tetragonal AgBr$_{2}$Cs$_{3}$ [I4/mmm, tetragonal] by DFT-HSE06 -> a-axis length 5.287 angstrom, c-axis lattice parameter 22.47 angstrom, volumetric mass density 3.524 g cm⁻³, mean distance to the closest neighbouring atom 3.679 angstrom
tetragonal Mg$_{2}$O$_{3}$Zn [I4/mmm, tetragonal], ε_[001] = -1.6%, uniaxial by DFT-r2SCAN -> a-axis length 3.004 angstrom, c-axis lattice parameter 12.46 angstrom, volumetric mass density 4.787 g cm⁻³, mean distance to the closest neighbouring atom 2.071 angstrom, minimum distance from O to its nearest neighbors 2.064 angstrom, d$_{max}$ from O to its first coordination shell 2.124 angstrom
tetragonal AgB$_{2}$LiS$_{4}$ [I$\bar{4}$, tetragonal] by DFT-HSE06 -> a-axis length 5.415 angstrom, c-axis lattice parameter 8.428 angstrom, volumetric mass density 3.557 g cm⁻³, mean distance to the closest neighbouring atom 2.077 angstrom
orthorhombic CaMg$_{2}$S$_{3}$ [Immm, orthorhombic] by DFT-PBEsol -> a-axis length 3.758 angstrom, b 5.398 angstrom, c-axis lattice parameter 11.29 angstrom, volumetric mass density 2.681 g cm⁻³, mean distance to the closest neighbouring atom 2.604 angstrom
Rb2SeCl4IBr [I4mm], +1.2% biaxial strain in the (110) plane by DFT-r2SCAN -> a-axis length 7.496 angstrom, c-axis lattice parameter 10.39 angstrom, volumetric mass density 3.405 g cm⁻³, mean distance to the closest neighbouring atom 2.762 angstrom, minimum distance from Se to its nearest neighbors 2.422 angstrom, d$_{max}$ from Se to its first coordination shell 2.767 angstrom
tetragonal KLiNaSe$_{4}$V [I$\bar{4}$, tetragonal] by DFT-r2SCAN -> a-axis length 7.163 angstrom, c-axis lattice parameter 8.566 angstrom, volumetric mass density 3.294 g cm⁻³, mean distance to the closest neighbouring atom 2.545 angstrom
PdPbF6 [R-3m] by DFT-r2SCAN -> a-axis length 7.287 angstrom, c-axis lattice parameter 6.985 angstrom, volumetric mass density 6.632 g cm⁻³, mean distance to the closest neighbouring atom 2.014 angstrom
rhombohedral ordered NbGa$_{0.5}$Al$_{1.5}$ [R$\bar{3}$m, rhombohedral], at 6 gigapascals by DFT-r2SCAN -> a-axis length 5.062 angstrom, c-axis lattice parameter 12.19 angstrom, volumetric mass density 6.196 g cm⁻³, mean distance to the closest neighbouring atom 2.650 angstrom, minimum distance from Al to its nearest neighbors 2.503 angstrom, d$_{max}$ from Al to its first coordination shell 2.531 angstrom
wolframite-type InVO4 [P2/c], +1.5% biaxial strain in the (001) plane by DFT-r2SCAN -> a-axis length 4.809 angstrom, b 5.715 angstrom, c-axis lattice parameter 4.880 angstrom, volumetric mass density 5.693 g cm⁻³, mean distance to the closest neighbouring atom 1.835 angstrom, minimum distance from In to its nearest neighbors 2.091 angstrom; vs measured: unstrained InVO4 (phase not stated): density 4.61 g/cm³ (crystalline phase)
monoclinic Cd$_{3}$STe$_{4}$Zn$_{2}$ [Cm, monoclinic], ε$_{biax}$ = -2.4% in the (010) plane by DFT-HSE06 -> a-axis length 14.30 angstrom, b 4.513 angstrom, c-axis lattice parameter 10.56 angstrom, volumetric mass density 5.649 g cm⁻³, mean distance to the closest neighbouring atom 2.592 angstrom, minimum distance from Te to its nearest neighbors 2.629 angstrom
pyrite-type PdN2 [Pa-3] by DFT-r2SCAN -> a-axis length 5.015 angstrom, volumetric mass density 7.081 g cm⁻³, mean distance to the closest neighbouring atom 1.555 angstrom
monoclinic Ca$_{2}$MgSe$_{3}$ [Cc, monoclinic] by DFT-r2SCAN -> a-axis length 7.736 angstrom, b 13.61 angstrom, c-axis lattice parameter 7.660 angstrom, volumetric mass density 2.954 g cm⁻³, mean distance to the closest neighbouring atom 2.667 angstrom, lattice angle β of the conventional cell 107.9 deg
BN [F-43m] by DFT-HSE06 -> a-axis length 3.596 angstrom, volumetric mass density 3.544 g cm⁻³, mean distance to the closest neighbouring atom 1.557 angstrom, minimum distance from N to its nearest neighbors 1.557 angstrom, d$_{max}$ from N to its first coordination shell 1.557 angstrom; vs measured: a = 3.616 Å (zincblende, X-ray powder diffraction), density 3.47 g/cm³ (zinc blende (c-BN))
triclinic GeI$_{4}$Si$_{3}$Te$_{4}$ [P1, triclinic], ε$_{biax}$ = -1.5% in the (010) plane by r2SCAN+D3(BJ) -> a-axis length 7.682 angstrom, b 7.886 angstrom, c-axis lattice parameter 7.919 angstrom, volumetric mass density 4.643 g cm⁻³, mean distance to the closest neighbouring atom 2.447 angstrom, minimum distance from I to its nearest neighbors 2.432 angstrom
Ge3C [R3m], -1.5% uniaxial strain along [11-20] by DFT-r2SCAN -> a-axis length 3.627 angstrom, c-axis lattice parameter 18.16 angstrom, volumetric mass density 5.591 g cm⁻³, mean distance to the closest neighbouring atom 2.116 angstrom, minimum distance from C to its nearest neighbors 1.992 angstrom, d$_{max}$ from C to its first coordination shell 2.189 angstrom
tetragonal Mn$_{3}$Nb$_{2}$V [P4/mmm, tetragonal] by DFT-r2SCAN -> a-axis length 2.989 angstrom, c-axis lattice parameter 8.980 angstrom, volumetric mass density 8.312 g cm⁻³, mean distance to the closest neighbouring atom 2.575 angstrom, minimum distance from Mn to its nearest neighbors 2.534 angstrom, d$_{max}$ from Mn to its first coordination shell 3.092 angstrom
hexagonal AlCu$_{6}$Zn [P$\bar{6}$m2, hexagonal] by DFT-r2SCAN -> a-axis length 5.136 angstrom, c-axis lattice parameter 4.194 angstrom, volumetric mass density 8.208 g cm⁻³, mean distance to the closest neighbouring atom 2.554 angstrom
tetragonal K$_{2}$Se$_{4}$TaTl [I$\bar{4}$2m, tetragonal], ε$_{biax}$ = -1.2% in the (001) plane by DFT-r2SCAN -> a-axis length 7.942 angstrom, c-axis lattice parameter 7.998 angstrom, volumetric mass density 5.131 g cm⁻³, mean distance to the closest neighbouring atom 2.724 angstrom, minimum distance from Se to its nearest neighbors 2.406 angstrom, d$_{max}$ from Se to its first coordination shell 2.406 angstrom
orthorhombic AgO$_{2}$Rb [Cmcm, orthorhombic] by DFT-r2SCAN -> a-axis length 4.585 angstrom, b 12.43 angstrom, c-axis lattice parameter 5.942 angstrom, volumetric mass density 4.419 g cm⁻³, mean distance to the closest neighbouring atom 2.201 angstrom, average distance from Rb to its 6 nearest neighbors 2.907 angstrom
Y3C2 [C2/m] by DFT-r2SCAN -> a-axis length 6.295 angstrom, b 3.634 angstrom, c-axis lattice parameter 9.303 angstrom, volumetric mass density 4.538 g cm⁻³, mean distance to the closest neighbouring atom 2.435 angstrom, average distance from Y to its 3 nearest neighbors 2.469 angstrom
cubic ordered In$_{0.5}$Ga$_{0.5}$ [Fd$\bar{3}$m, cubic] by DFT-r2SCAN -> a-axis length 7.126 angstrom, volumetric mass density 6.775 g cm⁻³, mean distance to the closest neighbouring atom 3.086 angstrom
cubic HfMo$_{2}$Ta [Fm$\bar{3}$m, cubic] by DFT-r2SCAN -> a-axis length 6.517 angstrom, volumetric mass density 13.23 g cm⁻³, mean distance to the closest neighbouring atom 2.822 angstrom
hexagonal GeIn$_{2}$Ni$_{3}$ [P6/mmm, hexagonal] by DFT-PBEsol -> a-axis length 4.965 angstrom, c-axis lattice parameter 4.448 angstrom, volumetric mass density 8.364 g cm⁻³, mean distance to the closest neighbouring atom 2.537 angstrom, minimum distance from In to its nearest neighbors 2.646 angstrom, d$_{max}$ from In to its first coordination shell 2.867 angstrom
tetragonal AuInSc$_{2}$ [P4/mmm, tetragonal], at 2 gigapascals by DFT-r2SCAN -> a-axis length 3.343 angstrom, c-axis lattice parameter 7.325 angstrom, volumetric mass density 8.150 g cm⁻³, mean distance to the closest neighbouring atom 2.950 angstrom, minimum distance from Sc to its nearest neighbors 2.908 angstrom, d$_{max}$ from Sc to its first coordination shell 3.387 angstrom